| Compound | Space group | System | Theory | Remark | Result | experimental value |
|---|---|---|---|---|---|---|
| CsNaPtAs2 | Cmcm | - | HSE06 | - | calculated band-gap energy 1.49 eV | - |
| MgSnIn4S8 | R3m, no. 160 | lead on the indium site (6-fold site), 1/8 substitution | r2SCAN+rVV10 | doubtful: it includes the strain energy of another functional's geometry | substitution energy E_sub 0.58 eV | - |
| Nb3WCr8 | P3m1 | - | r2SCAN | - | unit-cell parameter a 4.855 Å; c lattice constant 7.977 Å | - |
| L21 ScAg2In | - | - | PBEsol | doubtful | electronic DOS in a window of about ±0.4 eV centered on the Fermi energy 0.446 states/eV per atom | - |
| SrPd2P4 | - | film, in (100) orientation,, approximately 10 Å thick, indexed in the ordered unit cell, with Sb on the outermost P sites | HSE06 | - | work function φ 3.94 eV | - |
| lutetium phosphate (LuPO4) | P4/nbm, no. 125 | - | MACE-MPA-0 (machine-learned potential) | - | ΔHf -3.05 eV atom⁻¹ | LuPO4 (I41/amd): formation enthalpy -1956 kJ/mol (powder, 298.15 K, oxide-melt solution calorimetry) |
| WCrFeAl | F-43m | neutral Fe-on-Cr antisite, 32-atom cell | PBEsol | - | average outward relaxation of the first-neighbor shell around the defect -0.009 Å; greatest distance moved by any host atom 0.018 Å | - |
| GdCoSi3 | I4mm, no. 107 | - | PBEsol+SOC | - | electronic DOS in a window of about ±0.2 eV centered on the Fermi energy 0.342 states/eV per atom; largest local magnetic moment (spin contribution) 6.692 Bohr magnetons; max. abs. orbital moment on a single atom 0.056 Bohr magnetons | - |
| Sb2AsS2 | C2/m, no. 12 | two-dimensional (2D) nanosheet, 2-layer stack | HISS+SOC | - | calculated band-gap energy 1.42 eV | - |
| ScPt5Si | P4/mmm, no. 123 | neutral interstitial platinum, 28-atom supercell, referenced to the pure elements | MACE-MPA-0 (machine-learned potential) | - | defect formation enthalpy ΔHf 2.63 eV | - |
| ThAu2Si2(100) surface | I4/mmm, no. 139 | 6.5 Å slab | PBEsol | - | work function φ 4.46 eV | - |
| YbNi4Au | F-43m, no. 216 | neutral vacancy on the nickel sublattice, 24 atoms/cell | AM05 | 4f moments left out | electronic DOS in a window of about ±0.4 eV centered on the Fermi energy 1.384 states/eV per atom; spin polarisation in the vicinity of the Fermi level -21.54 %; largest local magnetic moment (spin contribution) 0.311 Bohr magnetons | - |
| Cd2HgZnS4 | P1, no. 1 | neutral fluorine interstitial, 32 atoms/cell | MS1 | - | calculated largest spacing between adjacent energy levels near the Fermi level 1.190 eV; calculated occupied-unoccupied gap 0.000 eV | - |
| Ba2NF | R-3m | (10-10) surface, 8.0 Å film | LDA | doubtful: it includes the strain energy of another functional's geometry | surface energy σ 1.05 J m-2 | - |
| WVS4 | Pmma, no. 51 | two-dimensional (2D) nanosheet, 1L | PBEsol+DMFT | - | largest persistent d-electron local moment in the paramagnet 0.323 Bohr magnetons; largest instantaneous d-shell magnetic moment 1.802 Bohr magnetons; m*/m_band 1.243 | - |
| CoPt | - | film, in (001) orientation,, roughly 7 Å in thickness, outermost Pt sites occupied by Rh | r2SCAN | - | calculated band-gap energy 0.00 eV | - |